crystal & space group & case & functional & result & measured \\
\hline
gallium antimonide (GaSb) & - & - & HSE06, corrected for spin-orbit coupling & formation energy -0.25 eV per atom & formation enthalpy = -41.8 kJ/mol (298 K) \\
monoclinic cesium bismuth telluride (CsBi$_{4}$Te$_{6}$) & C2/m & - & r2SCAN0 & computed band gap 1.48 eV & band gap = 0.1 eV (powder, 295 K, infrared diffuse reflectance) \\
orthorhombic bismuth tantalate & - & - & HSE06+D3 & computed least direct gap 4.59 eV & BiTaO4 (P-1): band gap = 2.77 eV (powder, UV-visible diffuse reflectance) \\
monoclinic rhodium silicide (RhSi) & P2$_{1}$/c & - & r2SCAN0 & volume 12.8 Å³ per atom & volume = 13.04 Å³/atom (diffraction) \\
B2 YRh & - & - & PBE0 & volume 19.8 Å³ per atom & volume = 19.77 Å³/atom (diffraction) \\
Hf3Ge2 & P4/mbm & on the r2SCAN structure & RPA & cohesive energy 6.05 eV per atom & - \\
magnesite (magnesium carbonate) & R-3c & - & revTPSS & bulk modulus 110 GPa & bulk modulus = 114 GPa (Voigt-Reuss-Hill average of ultrasonic constants) \\
A15 trivanadium silicide & - & - & PBE & net magnetic moment 0.00 μB per atom & - \\